Simulation summary

| Crystal | Symmetry | System | Theory | Remark | Result | measured |
|---|---|---|---|---|---|---|
| C$_2$O$_6$Ti | #21 | - | SevenNet-l3i5 (machine-learned potential) | - | maximum phonon frequency at Γ (simulation cell) 1261 cm^-1 | - |
| Al$_2$O$_7$Si$_2$ | - | (001)-oriented film, about 9 Å thick, orientation given in the ordered crystal's axes, with scandium in place of the outermost aluminum | PW91 | - | computed E$_g$ (direct) 2.719 eV | - |
| cuprite (Cu$_2$O) | - | (111) slab, thickness t = 7.3 Å | hybrid DFT (HSE06) | - | computed E$_{gap}$ 2.0 eV | bulk Cu2O (Pn-3m): band gap 2.0 eV (bulk) |
| monoclinic Ge$_2$In$_2$O$_7$ | - | - | DFT (LDA) | - | volume per atom 13 Å3/atom | volume 12.73 Å³/atom (300 K, diffraction) |
| Ba$_2$O$_6$TiZr | #99 | neutral interstitial H atom (H$_{\mathrm{i}}$), 30-site supercell | WC | doubtful | net spin magnetization integrated over the cell 0.260 Bohr magnetons; largest single-site spin moment (m$_{max}$) 0.097 Bohr magnetons | - |
| HfSSe | P3m1 | sheet, 2 layers | PET-OMAD-S+D3(BJ) (machine-learned potential) | - | cleavage energy E$_{cl}$ 0.7 J/m² | - |
| ordered Sn$_{0.5}$Ge$_{0.5}$O$_2$ | #113 | (100) slab, thickness t = 9.2 Å | optB88-vdW | - | computed E$_g$ (direct) 1.516 eV | - |
| B$_6$Sr | #221 | (311) slab, thickness t = 5.0 Å | DFT-PBEsol | - | E$_{vac}$ − E$_{VBM}$ 3.6 eV | - |